HfZrTiVS8 [P2/m] (fixed HfZrTiSnS8 cell) was studied in LDA, where its net spin moment equals 0.08 μB per atom.
Within PBEsol, CsPtO6I [P312] is found to have a mean atomic volume of 17.6 Å3/atom.
C3HClTe3 [P2_1/c] was studied in rVV10, where its electron effective mass equals 0.99 m₀.
Within MACE-MPA-0 (machine-learned potential), LaCeCu2Ge2 [P-6m2] is found to have an elastic constant C44 of 37.03 GPa, a Poisson's ratio νH in the Hill approximation of 0.271, a longitudinal sound velocity vl (polycrystalline) of 4.052 km s⁻¹, a transverse acoustic velocity vT in polycrystalline form of 2.272 km s⁻¹ and a θD from elastic constants of 270.9 K.
Within N12, lithium uranium oxide (Li4UO5) [I4/m] is found to have a lowest zone-center optical phonon frequency (negative if imaginary) of 178.0 cm⁻¹, a direction-averaged optical dielectric constant of 4.226, an isotropically averaged refractive index n(λ → ∞) of 2.056 and a Δn (ne − no) of 0.081.
Within MACE-MPA-0 (machine-learned potential), MnFeCo4Ga2 [R3m] (+2.4% biaxial strain in the (11-20) plane) is found to have a strain energy per atom of 14.29 meV atom⁻¹ and an average in-plane stress (σxx + σyy)/2 (tensile > 0) of 7.578 GPa.
SRO (SrRuO3) [I4/mcm] ((100) biaxial strain, ε∥ = +2.4%, ε⊥ = 0) was studied in PBEsol, where its density of states within about 0.2 eV of the Fermi energy equals 0.491 states/eV per atom, its spin polarization around the Fermi energy equals -24.36 %, its largest on-site spin moment equals 1.254 μ_B, its strain energy per atom equals 16.07 meV atom⁻¹ and its average in-plane stress (σxx + σyy)/2 (tensile > 0) equals 8.916 GPa. As measured, unstrained SrRuO3 (Pnma) has an ordered moment of 1.4 μB (for Ru, neutron powder diffraction).
Within r2SCAN, CdZn2SeTe2 [P3m1] (+1.5% [11-20] uniaxial strain, lateral dimensions fixed) is found to have a strain energy per atom of 1.259 meV atom⁻¹ and an axial stress under uniaxial loading (tensile positive) of 1.103 GPa.
Y8P4TeSe3 [Imm2] (1 GPa) was studied in PBEsol, where its mean atomic volume equals 23.1 Å3/atom.
Within SCAN, indium gallium aluminum antimonide (InGaAlSb3) [P3m1] is found to have a formation energy of -0.16 eV atom⁻¹.
Ge5SiC4 [R3m] was studied in r²SCAN+rVV10, where its density of states within about 0.2 eV of the Fermi energy equals 0.277 states/eV per atom.
lithium lutetium chloride (LiLuCl4) [I4_1/a] was studied in SCAN, where its formation energy equals -2.36 eV atom⁻¹.
Within r2SCAN, delafossite ScCuO2 [R-3m] (+4.5% biaxial strain in the (0001) plane, other dimensions held) is found to have a calculated E_gap of 2.51 eV. In experiments on unstrained ScCuO2 (3-layer polytype, R-3m), the optical gap is 3.88 eV (powder, UV-vis absorption spectra).
Within PBEsol, K2MgGeS4 [I-42m] is found to have a cell length a of 7.633 Å, a c of 6.377 Å, a mass per unit volume of 2.711 g/cm^3 and a mean distance to the closest neighbouring atom of 2.508 Å.
calcium lutetium selenide (CaLu3Se4) [Cmmm] was studied in SevenNet-0 (machine-learned potential), where its lowest zone-center optical phonon frequency (negative if imaginary) equals 12.53 cm⁻¹.
Zn8SeTe7 [R3m] was studied in PBEsol, where its calculated smallest direct gap equals 0.743 eV.
Within PBEsol, vanadium tin oxide (VSn2O6) [P4_2/mnm] (remark: not the ground state) is found to have a formation energy of -1.96 eV atom⁻¹.
yttrium copper sulfide (YCuS2) [P3m1] was studied in SevenNet-l3i5 (machine-learned potential) (remark: without LO-TO splitting), where its highest Γ-point phonon frequency equals 341 cm⁻¹.
Within PET-OMat-S (machine-learned potential), NiPtAl2 intermetallic [P4/mmm] is found to have a mean atomic volume of 13.5 Å3/atom.
Within SevenNet-l3i5 (machine-learned potential), In2Si2S5O [Cm] is found to have a lowest zone-center optical phonon frequency (negative if imaginary) of 44.61 cm⁻¹.
strontia (SrO) [P6_3/mmc] was studied in MACE-MPA-0 (machine-learned potential), where its formation energy equals -2.81 eV atom⁻¹. As measured, SrO (Fm-3m) has a formation enthalpy of -589.1 kJ/mol, or -3.053 eV/atom (298 K).
Within r²SCAN+rVV10, V2Mn4GeSi [I4mm] (remark: doubtful) is found to have a density of states within about 0.4 eV of the Fermi energy of 0.586 states/eV per atom, a spin polarization around the Fermi energy of -88.11 % and a largest on-site spin moment of 1.113 μ_B.
SnO2 [Fd-3m] (-1.2% uniaxial strain along [110]) was studied in SevenNet-0 (machine-learned potential), where its mean atomic volume equals 15.4 Å3/atom. In experiments on unstrained SnO2 (P42/mnm), the volume is 11.91 Å³/atom (diffraction).
C32H34N2O2S2 [P-1] (3 GPa) was studied in r²SCAN+D3(BJ), where its d_max from N to its first coordination shell equals 1.441 Å and its ΔV/V equals -13.81 %.
Within PBEsol+D3(BJ), C14H8Te2 [P2_1/c] is found to have a calculated E_gap of 1.85 eV.
Sr4CaHg [P4/mmm] was studied in PET-OMAD-S (machine-learned potential), where its mean atomic volume equals 42.4 Å3/atom.
Within HISS, Ti2Nb2MoNi intermetallic [P4mm] (ε_biax = -3% in the (110) plane) is found to have a density of states within about 0.2 eV of the Fermi energy of 0.728 states/eV per atom.
Er2CCl2 [P-3m1] was studied in rVV10 (remark: doubtful: the gap is so narrow that the bands may be inverted), where its directionally averaged hole effective mass (harmonic mean) equals 1.004 m₀.
Within r2SCAN, Cs4MgCdGe2 [C2/m] (on the lattice of Cs4MgCdPb2) is found to have a G_Hill of 2.71 GPa, a Young's modulus (Voigt–Reuss–Hill average) of 7.04 GPa, a Poisson's ratio νH in the Hill approximation of 0.299, a longitudinal sound velocity vl (polycrystalline) of 1.647 km s⁻¹ and a transverse acoustic velocity vT in polycrystalline form of 0.881 km s⁻¹.
Within r2SCAN, V3PO7 [R3m] (UUD spin structure) is found to have a calculated E_gap of 0.86 eV.
Mg5La intermetallic [P4/mmm] was studied in PBEsol, where its formation energy equals -0.04 eV atom⁻¹.
titanium ruthenium germanide (TiRu4Ge3) [I4/mmm] was studied in PET-OMat-S (machine-learned potential), where its elastic constant C44 equals 51.43 GPa, its Poisson's ratio νH in the Hill approximation equals 0.337, its longitudinal sound velocity vl (polycrystalline) equals 5.620 km s⁻¹, its transverse acoustic velocity vT in polycrystalline form equals 2.787 km s⁻¹ and its θD from elastic constants equals 386.2 K.